First-principles data

Crystal	Space group	System	Method	Work function [eV]	experiment
Mn2TaS6(20-3) surface	C2/m	terminated by S (out of MnS2) over S (out of TaS2), S, Mn, S, Mn and TaS2	r²SCAN+rVV10	5.84	-
TbZnSn(10-10) surface	P63/mmc	terminated by a half-occupied layer of Tb over ZnSn	r2SCAN	3.27	-
L12 ZrRh3(100) surface	Pm-3m	terminated by 2 Rh over ZrRh	r2SCAN	4.72	-
LaIr3B2	P6/mmm	(10-11) surface, ending in Ir over B	r2SCAN	3.96	-
MnCo6Al5(021) surface	Cmmm	terminated by Co over Al, Co, Al, Co and Mn	r2SCAN	4.30	-
α-MgPd3	I4/mmm	(114) surface, ending in MgPd3 over MgPd3	r2SCAN	4.59	-
HfAu4In(20-1) surface	C2/m	terminated by a half-occupied layer of Au2In over HfAu2	r2SCAN	4.40	-
IrSb2	P21/c	(100) surface, ending in Sb over Ir	r2SCAN	4.73	-
Sc3AsSe2	Immm	(011) surface, ending in Sc over As	r2SCAN	3.04	-
TiCuGe(001) surface	Pnma	terminated by Cu over Cu	r2SCAN	4.08	-
YbSn	P4/mmm	(101) surface, ending in YbSn over YbSn	r2SCAN	3.75	-
YMgIn(10-10) surface	P-62m	terminated by Mg over YMgIn	r2SCAN	3.47	-
CaCu2GaF8(11-1) surface	C2/m	terminated by a half-occupied layer of Ca over F	r2SCAN	5.14	-
Ti3GaC2(10-10) surface	P63/mmc	terminated by a half-occupied layer of TiGa over TiC	r2SCAN	4.19	-
RhAu2Zn3(101) surface	P4/mmm	terminated by Zn over Au	r2SCAN	4.57	-
TbNi4Au(100) surface	F-43m	terminated by Au over 2 Ni	r2SCAN	4.89	-
HfRuP(11-21) surface	P-62m	terminated by RuP over Hf	r2SCAN	4.24	-
LaMo6Se4S4(010) surface	P1	terminated by a half-occupied layer of La over Se	r2SCAN	3.78	-
rhombohedral B4C(0001) surface	R-3m	terminated by a half-occupied layer of C over 3 B	r2SCAN	4.81	-
NiTi4S8(20-1) surface	C2/m	terminated by Ni over 4 S	r2SCAN	4.63	-
SrAl4(001) surface	I4/mmm	terminated by Al over 2 Al	r2SCAN	4.01	SrAl4 (body-centred tetragonal, I4/mmm): work function 3.05 eV (film, (001) face, UPS secondary electron cutoff)
Ba9Ge4O(100) surface	I4/m	terminated by BaO over Ge	r2SCAN	2.16	-
CoV2Se4(001) surface	C2/m	terminated by Se over a half-occupied layer of Co and V	r2SCAN	5.52	-
HfNiGa	P-62m	(11-20) surface, ending in half a plane of Ga over 2 Hf	r2SCAN	3.41	-